rock-salt NaF [Fm-3m] by DFT-PBE → mass density 2.68 g cm⁻³, decomposition energy (negative if stable) -1417 meV atom⁻¹, crystal binding energy relative to isolated atoms 3.83 eV/atom; vs experiment: density 2.78 g/cm³ (villiaumite), cohesive energy 182 kcal/mol
Au3La2Pd7 [R3m] by r2SCAN+rVV10 → Au d-band centre (occupied states only) -3.88 eV
B2MgMnO5 [P-1] by r2SCAN+U → net spin moment 0.0 μB/atom
Ag3BiS3 [P2/c] by r2SCAN+rVV10 → formation energy from the elements -0.2 eV/atom
zinc-blende CSi by DFT-PBE → compression modulus 213 GPa; vs experiment: bulk modulus 224 GPa (β (cubic))
CaNi2Si5 [P4mm] by DFT-r2SCAN → volume per atom 15 Å³ per atom
MnCrF6 [P-1] by DFT-PBE → theoretical smallest direct band-gap energy Eg,dir 0.26 eV
ClLi2N3 [C222] by DFT-PBE → shear modulus G 5 GPa, tensile modulus 14 GPa
cubic Cl2Eu by r2SCAN+rVV10 → volume per atom 27 Å³ per atom
As2PtSi2 [P21/c] by r2SCAN+rVV10 → volume per atom 18 Å³ per atom
BiO6Sr2Ta [P21/c] by r2SCAN+rVV10 → mass density 7.55 g cm⁻³, decomposition energy (negative if stable) 25 meV atom⁻¹, crystal binding energy relative to isolated atoms 6.02 eV/atom
AlBi3O6 [R-3] by r2SCAN+D4 → mass density 9.03 g cm⁻³
BCV3 [P21/m] by DFT-r2SCAN → theoretical band gap 0.0 eV
CrKO6V [P-1] by r2SCAN+U → mass density 3.06 g cm⁻³, decomposition energy (negative if stable) 54 meV atom⁻¹
Be2CuPd [Fm-3m] by DFT-r2SCAN → formation energy from the elements -0.3 eV/atom
CuI3Te2W3 [P-1], nonmagnetic calculation by r2SCAN+rVV10 → formation energy from the elements -0.1 eV/atom
C2S2Cl4 [P21/c] by r2SCAN+D4 → formation energy from the elements 0.0 eV/atom
BBaLuO4 [P-6] by DFT-HSE06 → theoretical band gap 5.3 eV
Cl3HgLi [I-4m2] by r2SCAN+rVV10 → net spin moment 0.0 μB/atom
CsZr5As3 [Cmcm] by DFT-r2SCAN → mass density 5.99 g cm⁻³, decomposition energy (negative if stable) 400 meV atom⁻¹, crystal binding energy relative to isolated atoms 4.82 eV/atom, D(EF) 0.83 per eV per atom
Na2NbO6Sb [Imma] by DFT-r2SCAN → theoretical band gap 3.4 eV
AuSbTe [C2/m] by DFT-r2SCAN → net spin moment 0.0 μB/atom
Bi2O2Se [Pnma] by r2SCAN+D4 → formation energy from the elements -1.0 eV/atom; vs experiment: Bi2O2Se (I4/mmm): formation enthalpy -438 kJ/mol, or -0.907 eV per atom (give or take 0.035, at 298 K, from decomposition pressures)
Br6MnNiRb2 [Fm-3m] by r2SCAN+U+rVV10 → formation energy from the elements -1.4 eV/atom
BeF6RbSb [P21] by an optimally tuned hybrid (PBE-based, with a spin-orbit correction) → theoretical Eg^dir − Eg (optimally tuned hybrid) 0.27 eV
CoGa8Ti2 [P4/mmm] by DFT-r2SCAN → net spin moment 0.0 μB/atom
AgLuOSe [P4/nmm] by r2SCAN+D4 → mass density 8.98 g cm⁻³, decomposition energy (negative if stable) 60 meV atom⁻¹
Bi2O2S [Pnnm] by r2SCAN+rVV10 → volume per atom 18 Å³ per atom
F6KMg2Rb [Fm-3m] by DFT-HSE06 → theoretical smallest direct band-gap energy Eg,dir 9.64 eV
CsOH·4H2O [P1] by DFT-r2SCAN → net spin moment 0.0 μB/atom
RbZnScF6 [P4/nmm] by DFT-r2SCAN → shear modulus G 29 GPa, tensile modulus 78 GPa
B2MnO4 [I-4] by harmonic phonons (r2SCAN+U, with PBE+U's Born charges) → lowest optical phonon frequency at Γ from r2SCAN+U (negative if imaginary) 176 1/cm, r2SCAN+U maximum zone-center phonon frequency without the nonanalytic correction 984 1/cm, lowest vibrational frequency among modes that double the unit cell (r2SCAN with Hubbard U, negative for an unstable mode) 69 1/cm, wavenumber of the largest imaginary mode at the r²SCAN+U level (written as negative, 0 if absent) 0 1/cm, upper limit of the r²SCAN+U phonon spectrum 1157 1/cm, centroid of the r2SCAN+U phonon DOS 591 1/cm